Mn₂FeCo, (112̄0)-oriented slab, ≈7 Å thick, Mn → Ni substitution at the outermost Mn sites by DFT-r2SCAN -> net magnetic moment 2.26 μB/atom
SeO₃ (#182) by MACE-MPA-0 (machine-learned potential) -> volume 10.2 Å³/atom; vs measured: SeO3 (P-421c): volume = 15.32 Å³/atom (diffraction)
YAg₂In(110) slab (#225), 7.3 Å thick by MS-PBEl -> density of states within about 0.2 eV of the Fermi level 0.590 states/eV per atom
ZrV₂B₂ (#139), Nb_V defect, 1 out of 10 by PET-MAD-S 1.6 (machine-learned potential) -> substitution energy 0.60 eV
Cu₂MoSe₄ (#111), two-dimensional structure, N = 2 layers by r2SCAN+rVV10 -> mean distance to the nearest neighbour 2.374 Å, height between the outermost atoms 8.320 Å, mean spacing of the layers 5.508 Å
Zn2In2S5, neutral In vacancy (4-fold site) in a sheet, 36-atom cell by DFT-r2SCAN (remark: doubtful: the moment doesn't fit the electron count, so bands are partly filled on this k-mesh) -> net spin moment of the cell 2.558 μB, largest spin moment on one atom 0.197 μB
NpPd₃ (#194) by DFT-PBEsol -> volume 16.9 Å³/atom; vs measured: NpPd3 (Pm-3m): volume = 17.17 Å³/atom (diffraction)
Ru₂PtGa₃ (#123), V_Pt× defect, supercell of 24 atoms by HISS -> density of states within about 0.4 eV of the Fermi level 0.232 states/eV per atom
BaCu₂Ga₅(010) slab (#71), 10.6 Å thick by DFT-r2SCAN -> mean distance to the nearest neighbour 2.558 Å, distance between the film's outermost nuclei 9.559 Å, shortest distance between two atoms 2.323 Å
WPd₅Cu₄ (#123) by HISS -> density of states within about 0.2 eV of the Fermi level 0.333 states/eV per atom
FeNi3 (Fmmm) by DFT-HSE06 -> calculated band gap 0.00 eV
Mg₂IrAl₃ (#194) by DFT-r2SCAN -> volume 16.6 Å³/atom